Task: estimate the PBE+D3(BJ) result for a two-dimensional structure of AgP$_2$SbSe$_6$ (space group C2) (1L).
Answer: theoretical band-gap energy 1.31 eV

Task: estimate the LDA result for Ca$_2$PbSnO$_6$ (space group C2/m) (remark: doubtful: it includes the strain energy of another functional's geometry).
Answer: formation energy from the elements -2.30 eV per atom

Q: What does LDA give for the (10-10) surface of L11 PtCu (space group R-3m) (6.3 Å film) (remark: doubtful: it includes the strain energy of another functional's geometry)?
A: The surface formation energy is 2.64 J/m2.

Task: estimate the r²SCAN result for a N dopant on an O site (4-fold site) in fergusonite YNbO$_4$ (space group C2/c) (with 6.25% nitrogen).
Answer: total magnetization of the cell 1 μ_B and largest atomic spin magnetic moment 0.581 μ_B

Q: What does PBE give for TaMnSi (space group P31m)?
A: The DOS within ~0.4 eV of E$_F$ is 0.646 states/eV per atom, the spin polarisation in the vicinity of the Fermi level is 20.28 % and the largest atomic spin magnetic moment is 0.825 μ_B.

Task: estimate the MACE-MPA-0 (machine-learned potential) result for Si$_3$Ge (space group C2).
Answer: average volume per atom 18.7 Å³/atom

Q: What does MS2 give for a two-dimensional structure of Ga$_3$Te$_2$Se (space group C2/m) (1L)?
A: The theoretical band-gap energy is 1.71 eV.
In the lab, Ga3Te2Se (alloy, C2/m) shows a band gap of 1.78 eV (nanostructure, room-temperature photoluminescence).

Task: estimate the PBE result for the (11-20) surface of CoPtCu (space group P3m1) (5.3 Å film).
Answer: magnetic moment per atom 0.71 μB/atom

Q: What does PBE+D3(BJ) give for P substituting for S (site 5 of 6) in Sb4S3Se3 (space group Pm) (1 in 12)?
A: The a-axis length is 11.01 Å, the lattice constant b is 3.909 Å, the c is 11.57 Å, the doped-site bond distance d$_{avg}$, averaged over the 3 nearest neighbours is 2.616 Å and the atomic volume change ΔΩ/Ω$_0$ is -0.679 %.

Task: estimate the LDA result for Nb substituting for Ge in Cu2FeGeS4 (space group I-42m) (1 in 4) (remark: not the ground state).
Answer: DOS within ~0.4 eV of E$_F$ 0.436 states/eV per atom, spin polarisation in the vicinity of the Fermi level -70.79 %, total magnetization of the cell 14.99 μ_B and largest atomic spin magnetic moment 2.968 μ_B

Q: What does SevenNet-0 (machine-learned potential) give for In$_2$GaPAs$_2$ (space group P3m1)?
A: The incompressibility is 50 GPa.

Q: What does PBEsol give for the (100) surface of ScTaO4 (space group Cmmm) (6.7 Å film)?
A: The nearest-neighbor distance averaged over all atoms is 1.886 Å, the height difference between the highest and lowest nuclei in the film is 6.439 Å and the minimum nearest-neighbour distance is 1.777 Å.

Q: What does rigid-ion Morse (force field) give for Ti$_2$ZrSnO$_8$ (space group I$\bar{4}$)?
A: The average volume per atom is 11.1 Å³/atom.

Q: What does PBEsol give for the (010) surface of AlBP2 (space group Cm) (5.0 Å film)?
A: The work function is 5.03 eV.

Task: estimate the r²SCAN result for the (100) surface of TiSi (space group Cmmm) (9.1 Å film) (remark: doubtful: it includes the strain energy of another functional's geometry).
Answer: surface formation energy 1.71 J/m2

Task: estimate the PBEsol result for a neutral Ga vacancy (site 3 of 3) in InGa3P3As (space group P1) (32-atom cell).
Answer: theoretical maximum gap around the Fermi energy 0.992 eV and theoretical energy of the lowest unoccupied state relative to the highest occupied state 0.000 eV

Task: estimate the HSE06@PBE result for the (11-20) surface of InGaO3 (space group R3c) (10.5 Å film).
Answer: electron affinity 5.36 eV

Task: estimate the HSE06 result for PbCd$_4$S$_5$ (space group C2/m).
Answer: theoretical maximum gap around the Fermi energy 1.330 eV and theoretical energy of the lowest unoccupied state relative to the highest occupied state 1.330 eV

Q: What does PBE+D4 give for the (11-20) surface of GaAl4P5 (space group R3m) (7.8 Å film)?
A: The ionization potential is 5.89 eV.

Task: estimate the WC result for a (10$\bar{1}$0) slab of hcp Ag (space group P6$_3$/mmc) (12.3 Å thick film).
Answer: DOS within ~0.2 eV of E$_F$ 0.289 states/eV per atom

Q: What does HSE06 give for the (110) surface of ZnTe (space group F-43m) (4.4 Å film)?
A: The electron affinity is 2.78 eV.
As measured, ZnTe (zincblende, F-43m) has an electron affinity of 3.53 eV (300 K).

Q: What does r²SCAN give for the neutral N vacancy (next to 4 In) in In$_3$GaN$_3$As (space group P3m1) (32-atom host supercell)?
A: The average outward displacement of the defect's nearest neighbors is -0.185 Å and the displacement d$_{max}$ of the most displaced host atom is 0.748 Å.

Q: What does PBE+D3(BJ) give for a neutral S antisite on the Sn site in TiSnS$_4$ (space group P2/m) (24-atom host supercell)?
A: The average outward displacement of the defect's nearest neighbors is -0.092 Å and the displacement d$_{max}$ of the most displaced host atom is 0.211 Å.

Q: What does PBEsol give for L12 Pt3Zn (space group Pm-3m)?
A: The a-axis length is 3.875 Å, the density is 18.57 g/cm^3, the nearest-neighbor distance averaged over all atoms is 2.740 Å and the minimum nearest-neighbour distance is 2.740 Å.
Measurements on it find a = 3.893 Å (AuCu3 I type (L1_2)).